First-principles data

r²SCAN gives rubidium silicofluoride in Fm-3m, cubic a computed min. direct gap of 8.295 eV.
r²SCAN+D3(BJ)+SOC gives C2H4Sb4 in Cc, monoclinic (at 1.5 GPa) a computed min. direct gap of 0.743 eV.
GAM predicts that Pb5Se2S2Te in Immm, orthorhombic has a computed min. direct gap of 0.667 eV.
DSH predicts that C2N2Te in Cmce, orthorhombic has a computed min. direct gap of 5.839 eV.
r²SCAN+D3(BJ) gives Sc2H2FBr3 in P3m1, trigonal (+4.5% shear strain between [11-20] and [0001]) a computed min. direct gap of 3.278 eV.
GLLB-SC predicts that Ga2BeTe4 in I-4, tetragonal (+1% biaxial strain in the (001) plane) has a computed min. direct gap of 1.817 eV.
LDA (VWN) gives Cu2SrGeS4 in I-42m, tetragonal a computed min. direct gap of 0.743 eV.
HSE06+D3 predicts that C5H14ClN3 in P2_1/c, monoclinic (at 4 GPa) has a computed min. direct gap of 5.895 eV.
HSE gives hafnium(IV) oxide in Pbcn, orthorhombic (+0.75% uniaxial strain along [001]) a computed min. direct gap of 6.422 eV, a strain energy of 0.446 meV per atom and a σ_uniaxial (tensile > 0) of 1.788 GPa. Experimentally, unstrained HfO2 (monoclinic, P21/c) has a smallest direct gap of 5.61 eV (powder, 300 K, diffuse reflectance).
mBEEF gives C7H8N4Te in P2_1, monoclinic a computed min. direct gap of 1.927 eV.
DD-RSH-CAM predicts that C4Cl3CoO4Ge in R3, rhombohedral has a computed min. direct gap of 7.408 eV.
GW (G0W0 from r²SCAN) predicts that BaMg2Si2O7 in C2/c (+2% uniaxial strain along [100], other dimensions held) has a computed min. direct gap of 7.254 eV.
HSE06+D3(BJ) gives zirconium triselenide in Cmcm, orthorhombic (at 3 GPa) a computed min. direct gap of 1.018 eV.
LC-ωPBE gives CaS2C2O6F6 in R-3 a computed min. direct gap of 14.44 eV.
B3LYP gives TaCu3S3Te in R3m, rhombohedral (-2% uniaxial strain along [1-100]) a computed min. direct gap of 3.483 eV.
DD-PBE0 predicts that Sn2HfGeO8 in Cmmm, orthorhombic has a computed min. direct gap of 4.045 eV.
HSE12s gives Sn2Al2AgLiSe8 in Imm2, orthorhombic a computed min. direct gap of 0.892 eV and an optical transition energy (median) of 5.350 eV.
HSE gives Mg3CdSe2Te2 in R3m, rhombohedral (at 2 GPa) a computed min. direct gap of 2.239 eV.
HSE predicts that hexagonal dilithium peroxide in P6_3/mmc, hexagonal (started as P63/mmc) has a computed min. direct gap of 4.382 eV. Experiment gives it an optical gap of 3.0 eV (powder, 295 K, UV/Vis diffuse reflectance).
HSE gives bismuth tungsten oxide in Aea2, orthorhombic a computed min. direct gap of 3.547 eV.
DSH gives bismuth sesquioxide in P31c, trigonal (-2.4% biaxial strain in the (0001) plane) a computed min. direct gap of 2.560 eV. As measured, unstrained Bi2O3 (β, tetragonal, P-421c) has a band gap of 2.58 eV.
rev-vdW-DF2 gives Ga4Te2SeS in Pm, monoclinic (+2% uniaxial strain along [010]) (remark: doubtful: the cells may differ in a second way, such as a distortion that only some of them made, so their differences needn't come from the stated change) a computed min. direct gap of 0.184 eV.
DD-r²SCANH gives Sr2TeSeV4O16 in C2/m, monoclinic a computed min. direct gap of 2.966 eV.
HSE gives CsLaCdTe3 in Cmcm (+0.75% uniaxial strain along [100]) a computed min. direct gap of 2.502 eV, a strain energy of 0.248 meV per atom and a σ_uniaxial (tensile > 0) of 0.281 GPa.